## Ni5ZnGe2 (space group Pmm2, #25)
r2SCAN results
bulk modulus B: 193 GPa

## cubic perovskite EuNbO3
r2SCAN results
bulk modulus B: 193 GPa

## SrZnGa (space group P63/mmc)
r2SCAN results
bulk modulus B: 40 GPa

## ScCu2Si2 (space group I4/mmm)
r2SCAN results
bulk modulus B: 131 GPa

## Pd3US4 (space group Pm-3n, #223)
r2SCAN results
bulk modulus B: 111 GPa

## Gd2CoGa3 (space group P6/mmm)
r2SCAN results
bulk modulus B: 82 GPa

## NiRuBe2 (space group Fm-3m, #225)
r2SCAN results
bulk modulus B: 216 GPa

## K2Li4Te3 (space group I4/mmm, #139)
r2SCAN results
bulk modulus B: 23 GPa

## ErCrB4 (space group Cmmm)
PBE results
bulk modulus B: 214 GPa

## CdSiO3 (cadmium metasilicate) (space group C2/c, #15)
r2SCAN results
bulk modulus B: 89 GPa

## VCuZn2Ga2 (space group C2/m)
r2SCAN results
bulk modulus B: 106 GPa

## Au3In (space group Pmmn)
r2SCAN results
bulk modulus B: 126 GPa

## Mg4MoO3N2 (space group P63/mmc, #194)
r2SCAN results
bulk modulus B: 206 GPa

## ScCuSi2 (space group P4/nmm)
r2SCAN results
bulk modulus B: 97 GPa

## HfCoB4 (space group Cmmm, #65)
r2SCAN results
bulk modulus B: 258 GPa

## Tl2Ag2SnTe4 (space group P2/c, #13)
r2SCAN+rVV10 results
bulk modulus B: 28 GPa

## ZnBe4O5 (space group P21)
r2SCAN results
bulk modulus B: 206 GPa

## Mn2CuBe6 (space group P-3m1, #164)
r2SCAN results
bulk modulus B: 117 GPa

## TlPaS3 (space group Pm-3m, #221)
r2SCAN+rVV10 results
bulk modulus B: 72 GPa

## GdNiZnGa3 (space group Pmma, #51)
r2SCAN+rVV10 results
bulk modulus B: 103 GPa

## CdCl2-type NiCl2 (space group R-3m)
r2SCAN+rVV10 results
bulk modulus B: 32 GPa
experiment: bulk modulus = 25.3 GPa

## RbCaAs (space group P4/nmm, #129)
r2SCAN+rVV10 results
bulk modulus B: 24 GPa

## alphaII-vanadium oxyphosphate
r2SCAN+rVV10 results
bulk modulus B: 50 GPa

## LaCeTeF4 (space group P63mc, #186)
r2SCAN+U results
bulk modulus B: 93 GPa

## NaLuPb (space group P63/mmc, #194)
r2SCAN results
bulk modulus B: 46 GPa

## La3Pt3As2P (space group P-3m1)
r2SCAN results
bulk modulus B: 114 GPa

## graphite fluoride (CF) (space group P-3m1, #164)
r2SCAN+rVV10 results
bulk modulus B: 89 GPa

## tetragonal barium molybdate
PBE results
bulk modulus B: 55 GPa
experiment: bulk modulus = 56 GPa (scheelite, high-pressure synchrotron powder X-ray diffraction)

## GdCu4In (space group F-43m)
r2SCAN results
bulk modulus B: 114 GPa

## Rb2PtBr4 (space group P4/mmm, #123)
r2SCAN+rVV10 results
bulk modulus B: 14 GPa

## URe3B2 (space group P6/mmm, #191)
r2SCAN results
bulk modulus B: 272 GPa

## La2TeI2 (space group R-3m, #166)
r2SCAN+rVV10 results
bulk modulus B: 22 GPa